Calculated properties

Formula; Space group; Method; Volume per atom [Å³ per atom]; measured
Ta2Os3IrZn2; P-4m2; r2SCAN; 14.8; -
ordered CuTa0.5Nb0.5O3; C2/m; r2SCAN+U; 13.7; -
Cu12Ti5O16; I23; r2SCAN; 18.1; -
CaI2; P-3m1; r2SCAN+rVV10; 40.2; -
PbThMo10Re2Se6S10; P-1; r2SCAN; 19.5; -
ThGeO4; I41/amd; r2SCAN; 14.4; volume 14.24 Å³/atom (diffraction)
TiTa3; Fm-3m; r2SCAN; 17.9; -
La3In2Ga3O12; Ia-3d; HSE06; 13.6; -
TlYTe4; I4/mcm; r2SCAN+rVV10; 33.1; -
ScWC2; P63/mmc; r2SCAN; 11.1; -
LiCa4AlAs4; P21; r2SCAN; 24.2; -
CaO2; C2/c; r2SCAN; 12.7; -
Ta3S2; Aem2; r2SCAN; 18.3; volume 18.05 Å³/atom (diffraction)
Rh3Ge2; Cmcm; PBEsol; 14.4; -
Cr3TiO6; P1; r2SCAN+U; 10.0; -
SnBNSe; P21; r2SCAN+rVV10; 20.3; -